formula & symmetry & system & theory & remark & volume per atom [Å^3/atom] & experiment \\
\hline
ordered BaMg$_2$Zn$_{0.5}$Cd$_{0.5}$Ni & P4mm, no. 99 & - & DFT (r2SCAN) & - & 25 & - \\
Mo-Pd-Ag compound MoPd$_2$Ag & P4/mmm, no. 123 & 16 GPa & DFT (r2SCAN) & - & 15 & - \\
ordered Cd$_{0.4}$Zn$_{0.6}$Se$_{0.2}$S$_{0.2}$Te$_{0.6}$ & Cm, no. 8 & ordered, space group Cm, 56% unlike pairs & PET-MAD-S 1.6 (machine-learned potential) & - & 28 & - \\
lutetium oxide (Lu$_2$O$_3$) & R$\bar{3}$c, no. 167 & - & DFT-PBEsol & - & 14 & Lu2O3 (I213): volume 14.02 Å³/atom (diffraction) \\
Mo-Mn-Fe-Ga compound MoMnFeGa & F$\bar{4}$3m, no. 216 & - & TM & - & 12 & - \\
praseodymium palladium zinc oxide (Pr$_2$PdZnO$_6$) & R$\bar{3}$, no. 148 & - & DFT (r2SCAN) & - & 12 & - \\
CsIn3 & I-4m2 & - & DFT-PBEsol & - & 34 & volume 34.77 Å³/atom (diffraction) \\
CBr$_4$ & C2/c, no. 15 & - & PET-OMat-S+D3(BJ) (machine-learned potential) & - & 30 & - \\
hafnium tungsten nitride (HfWN$_2$) & P$\bar{6}$, no. 174 & +0.8% (10$\bar{1}$0) biaxial strain & DFT-PBEsol & - & 11 & - \\
lanthanum iron germanide (La$_2$FeGe$_4$) & Amm2, no. 38 & - & DFT (r2SCAN) & doubtful & 22 & - \\
ordered Na$_{0.75}$Li$_{0.25}$Se & Amm2, no. 38 & - & HSE12s & - & 29 & - \\
hcp Y & P6$_3$/mmc, no. 194 & - & DFT (r2SCAN) & - & 33 & volume 33.18 Å³/atom (diffraction) \\